Simulation summary

niobium tin molybdenum sulfide Nb2SnMoS8, nanosheet / revPBE / density of states within about 0.2 eV of the Fermi level 0.386 states/eV per atom
VWSe2Te2 (No. 187) / GGA-PBE / magnetic moment 0.14 μB/atom
orthorhombic ZnSnN2 (No. 33) / PBE0@PBE / calculated smallest direct gap 1.722 eV
intermetallic TaW4 (No. 12) / GGA-PBEsol / formation energy -0.07 eV/atom
titanium vanadium oxide Ti3VO8 (No. 115), +0.8% strain applied along the [001] axis / GGA-PBE (remark: doubtful) / density of states within about 0.4 eV of the Fermi level 0.243 states/eV per atom / spin polarisation near the Fermi level 88.44 %
NaYAsBr (No. 123), ε_biax = -3% in the (001) plane / GGA-PBEsol / lattice constant a 3.922 Å / lattice constant c 6.036 Å / density 4.769 g/cm³ / mean distance to the nearest neighbour 2.774 Å / shortest distance from Na to its first shell of neighbours 2.774 Å / longest distance from Na to its first shell of neighbours 3.018 Å
GeC5Si2 (Cm), +2% uniaxial strain along [100] / GFN1-xTB (tight binding) / volume 10.0 Å³/atom
manganese telluride MnTe (No. 225) / rVV10 (remark: not the ground state) / volume 24.2 Å³/atom [measured: MnTe (P63/mmc): volume = 24.89 Å³/atom (diffraction)]
Cs2PtI6 (Fm-3m), +0.8% biaxial strain in the (111) plane / r²SCAN / energy relative to the unstrained cell 0.377 meV/atom / mean in-plane stress, positive in tension 0.169 GPa
hafnium tin oxide HfSn3O8 (No. 10), ε_biax = +2.4% in the (001) plane / GGA-PBEsol / hole mass (harmonic mean over directions) 1.734 m_e / energy relative to the unstrained cell 11.37 meV/atom / mean in-plane stress, positive in tension 6.274 GPa
Al3PAs2 (Imm2) / revPBE (remark: without LO-TO splitting) / highest zone-center phonon 403 cm-1
intermetallic TiTaAl2 (No. 123) / GGA-PBEsol / density of states within about 0.2 eV of the Fermi level 0.676 states/eV per atom